DFT results

1. NbNF (Pmn21): DFT-LDA volume per atom 12.0 Å^3/atom
2. ordered Sn0.5Ge0.5O2 (P21/c), biaxially strained by -0.5% in the (001) plane: rigid-ion Morse (force field) volume per atom 10.5 Å^3/atom
3. B3 MgS: SCAN volume per atom 22.4 Å^3/atom; vs observed: MgS (Fm-3m): volume 17.61 Å³/atom (diffraction)
4. Ba3Mg2Bi3 (P-4m2): PET-OMat-S (machine-learned potential) volume per atom 40.1 Å^3/atom
5. NbAsP (Cm), -2.25% [010] uniaxial strain: SevenNet-0 (machine-learned potential) volume per atom 17.5 Å^3/atom
6. zinc-blende ZnS, at 2 GPa: DFT (r2SCAN) volume per atom 19.0 Å^3/atom; vs observed: ZnS (F-43m) at ambient pressure: volume 19.09 Å³/atom (diffraction)
7. Sr2AlBiO6 (Fm-3m): PET-OMat-S (machine-learned potential) volume per atom 13.1 Å^3/atom
8. RuMoN2 (R-3m): PET-OMat-S (machine-learned potential) volume per atom 9.8 Å^3/atom
9. cubic RuO4, at 1 GPa: r2SCAN+D3(BJ) volume per atom 13.8 Å^3/atom
10. ordered Ge0.25Si0.75O2 (Immm), biaxially strained by +3% in the (010) plane: DFT (r2SCAN) volume per atom 8.6 Å^3/atom
11. Rb2SeCl3I3 (R3m), at 4 GPa: DFT (PBEsol) volume per atom 28.9 Å^3/atom
12. α-quartz SiO2 (P3221): DFT-LDA volume per atom 12.2 Å^3/atom; vs observed: volume 12.55 Å³/atom (diffraction)
13. CuGaSTe (R3m), +2% [0001] uniaxial strain: PBEsol+D3(BJ) volume per atom 22.2 Å^3/atom
14. HfZr2SiO8 (C2/m), -3% [100] uniaxial strain: DFT (PBEsol) volume per atom 11.2 Å^3/atom
15. Ba3SrNb2O9 (P-3m1), -2% [0001] uniaxial strain: DFT (PBEsol) volume per atom 15.3 Å^3/atom; vs observed: unstrained Ba3SrNb2O9 (P63/mmc): volume 16.33 Å³/atom (diffraction)
16. Ti6GaSn (P-6m2): SevenNet-l3i5 (machine-learned potential) volume per atom 17.2 Å^3/atom